Simulation summary

## SnSi5C3Ge3 [P3m1]
PET-MAD-S 1.6 (machine-learned potential) results
remark: without LO-TO splitting
highest phonon wavenumber at q = 0 (without LO–TO splitting): 853 1/cm

## bismuth sulfide, sheet, -2% biaxial strain in its plane
PET-OMat-S (machine-learned potential) results
remark: without LO-TO splitting
highest phonon wavenumber at q = 0 (without LO–TO splitting): 290 1/cm

## LuGaAl2O6 [R3]
PBE results
remark: without LO-TO splitting
highest phonon wavenumber at q = 0 (without LO–TO splitting): 671 1/cm

## cubic perovskite lead metastannate
PBE results
remark: without LO-TO splitting
highest phonon wavenumber at q = 0 (without LO–TO splitting): 636 1/cm

## TiO2-II [Pbcn], -0.5% uniaxial strain along [001]
rigid-ion Morse (force field) results
remark: without LO-TO splitting
highest phonon wavenumber at q = 0 (without LO–TO splitting): 854 1/cm
measured: unstrained TiO2 (P42/mnm): highest zone-centre phonon = 828 cm⁻¹ (300 K, polarised Raman)

## Sb2WO6 [Aea2]
LDA results
remark: without LO-TO splitting
highest phonon wavenumber at q = 0 (without LO–TO splitting): 1010 1/cm
measured: Sb2WO6 (P-1): highest zone-centre phonon = 884 cm⁻¹ (nanostructure, 295 K, Raman)

## MoWO6 [P4/mmm], +0.5% biaxial strain in the (001) plane
r2SCAN results
remark: without LO-TO splitting
highest phonon wavenumber at q = 0 (without LO–TO splitting): 986 1/cm

## cubic magnesium stannide
PBE+D3(BJ) results
remark: without LO-TO splitting
highest phonon wavenumber at q = 0 (without LO–TO splitting): 222 1/cm
measured: highest zone-centre phonon = 221 cm⁻¹ (antifluorite, ceramic, 300 K, Raman spectroscopy)

## orthorhombic InGaAsSb [Pmm2, #25], +3% biaxial strain in the (001) plane
PBEsol+D3(BJ) results
remark: without LO-TO splitting
highest phonon wavenumber at q = 0 (without LO–TO splitting): 223 1/cm

## tetragonal Th₂Zn [I4/mcm, #140]
r2SCAN results
remark: without LO-TO splitting
highest phonon wavenumber at q = 0 (without LO–TO splitting): 155 1/cm

## orthorhombic CdHg₂Zn₂Te₅ [Imm2, #44], +2.25% uniaxial strain along [100]
PET-OMAD-S+D3(BJ) (machine-learned potential) results
remark: without LO-TO splitting
highest phonon wavenumber at q = 0 (without LO–TO splitting): 188 1/cm

## rhombohedral ScIn₂AlO₆ [R3, #146]
vdW-DF-C09 results
remark: without LO-TO splitting
highest phonon wavenumber at q = 0 (without LO–TO splitting): 631 1/cm

## rh-indium oxide
r2SCAN+D3(BJ) results
remark: without LO-TO splitting
highest phonon wavenumber at q = 0 (without LO–TO splitting): 618 1/cm
measured: highest zone-centre phonon = 590.3 cm⁻¹ (powder, room-temperature Raman scattering)

## tetragonal Ge₃Sb₅ [P4mm, #99]
PET-MAD-S 1.6 (machine-learned potential) results
remark: without LO-TO splitting
highest phonon wavenumber at q = 0 (without LO–TO splitting): 187 1/cm

## orthorhombic Ta₅V₃N₈ [Fmm2, #42]
MACE-MPA-0 (machine-learned potential) results
remark: without LO-TO splitting
highest phonon wavenumber at q = 0 (without LO–TO splitting): 538 1/cm

## tetragonal Si₃Sn [P-4m2, #115]
PBE results
remark: without LO-TO splitting
highest phonon wavenumber at q = 0 (without LO–TO splitting): 443 1/cm

## tetragonal TlLiI₂ [P4/mmm, #123]
RPBE results
remark: without LO-TO splitting
highest phonon wavenumber at q = 0 (without LO–TO splitting): 123 1/cm

## tetragonal Be₁₂Pt [I4/mmm, #139]
PBE results
remark: without LO-TO splitting
highest phonon wavenumber at q = 0 (without LO–TO splitting): 841 1/cm

## B2 cobalt aluminide [Pm-3m, #221], +2% biaxial strain in the (001) plane
EAM (force field) results
remark: without LO-TO splitting
highest phonon wavenumber at q = 0 (without LO–TO splitting): 283 1/cm

## ilmenite-type magnesium metagermanate
PBE results
remark: without LO-TO splitting
highest phonon wavenumber at q = 0 (without LO–TO splitting): 666 1/cm
measured: highest zone-centre phonon = 722 cm⁻¹ (powder, Raman and infrared spectroscopy)

## tetragonal HfZr₂TiS₈ [I-42m, #121]
MACE-MPA-0 (machine-learned potential) results
remark: without LO-TO splitting
highest phonon wavenumber at q = 0 (without LO–TO splitting): 332 1/cm

## RbNaO [P4/nmm]
PBEsol results
remark: without LO-TO splitting
highest phonon wavenumber at q = 0 (without LO–TO splitting): 433 1/cm

## monoclinic TlPbI₂Br [P2₁/m, #11]
MACE-MPA-0 (machine-learned potential) results
remark: without LO-TO splitting
highest phonon wavenumber at q = 0 (without LO–TO splitting): 112 1/cm

## SiGe [R-3m], -1% biaxial strain in the (11-20) plane
PBEsol results
remark: without LO-TO splitting
highest phonon wavenumber at q = 0 (without LO–TO splitting): 478 1/cm
measured: Si0.5Ge0.5 (diamond-type random alloy, Fd-3m): highest zone-centre phonon = 490 cm⁻¹ (film, 300 K, Raman scattering)

## ScSbSeTe₂, sheet
PBEsol results
remark: without LO-TO splitting
highest phonon wavenumber at q = 0 (without LO–TO splitting): 246 1/cm

## CuAu-ordered Ga₂AsSb, +3% biaxial strain in the (001) plane, other dimensions held
PET-OMat-S (machine-learned potential) results
remark: without LO-TO splitting
highest phonon wavenumber at q = 0 (without LO–TO splitting): 213 1/cm

## orthorhombic HgPdO₂ [Pmna, #53]
PBE results
remark: without LO-TO splitting
highest phonon wavenumber at q = 0 (without LO–TO splitting): 553 1/cm

## rhombohedral TaZrSi₂ [R-3m, #166], -2% biaxial strain in the (0001) plane
PBEsol results
remark: without LO-TO splitting
highest phonon wavenumber at q = 0 (without LO–TO splitting): 390 1/cm

## rutile tin dioxide [P4₂/mnm, #136], -1.5% biaxial strain in the (001) plane
rigid-ion Morse (force field) results
remark: without LO-TO splitting
highest phonon wavenumber at q = 0 (without LO–TO splitting): 893 1/cm
measured: unstrained SnO2 (rutile, P42/mnm): highest zone-centre phonon = 779.5 cm⁻¹ (powder, 80 K, Raman spectroscopy)

## CsCl-type rubidium bromide, +1.5% uniaxial strain along [110]
r2SCAN results
remark: without LO-TO splitting
highest phonon wavenumber at q = 0 (without LO–TO splitting): 84 1/cm
measured: RbBr (Fm-3m): highest zone-centre phonon = 88 cm⁻¹ (film, far-infrared transmission)

## tetragonal In₅P₄As [I-4, #82]
PET-OMat-S+D3(BJ) (machine-learned potential) results
remark: without LO-TO splitting
highest phonon wavenumber at q = 0 (without LO–TO splitting): 334 1/cm

## lonsdaleite (C) [P63/mmc]
PBEsol results
remark: without LO-TO splitting
highest phonon wavenumber at q = 0 (without LO–TO splitting): 1310 1/cm
measured: C (diamond, Fd-3m): highest zone-centre phonon = 1332 cm⁻¹ (single crystal, Raman)